Calculated properties

Cs2CdGe3Se8 [P212121] by DFT-PBE → formation energy -0.6 eV per atom
rock-salt NaF [#225] by r2SCAN+D4 → TO phonon at Γ 265 cm⁻¹; vs lab value: zone-centre TO phonon 244 cm⁻¹ (cubic)
monoclinic CuO [C2/c] by MS2 → formation energy -0.7 eV per atom; vs lab value: formation enthalpy -0.808 eV/atom (298 K, NIST-JANAF thermochemical tables)
Cu2ZnSnS4 [#82] by LAK → formation energy -0.6 eV per atom; vs lab value: formation enthalpy -467.6 kJ/mol
filled skutterudite LaFe4Sb12 by r2SCAN+rVV10, corrected for spin-orbit coupling → formation energy -0.2 eV per atom
Li2In2GeSe6 [#9] by revPBE → volume 29 Å³ per atom; vs lab value: volume 25.68 Å³/atom (296 K, diffraction)
TmAu2 [#139] by rev-vdW-DF2 → volume 20 Å³ per atom; vs lab value: volume 19.69 Å³/atom (diffraction)
Heusler Ni2VGa by r2SCAN+rVV10 → magnetic moment 0.0 μB per atom
hausmannite (Mn3O4) by r2SCAN+rVV10 → formation energy -2.1 eV per atom; vs lab value: formation enthalpy -1387 kJ/mol (298 K)
RbSb [#19], on the r2SCAN+rVV10 structure by G0W0@r2SCAN, plus r2SCAN's shift by spin-orbit coupling → calculated band gap 1.4 eV; vs lab value: band gap 0.88 eV
beta-FeSe [#129] by LAK → spin moment of Fe 3.26 μB
rhombohedral Bi2Te3 by HSEsol (remark: of the electrons alone, at long wavelengths) → refractive index 5.02, birefringence 0.937; vs lab value: refractive index 9.2 (single crystal, at 11000 nm, 118 K, infrared)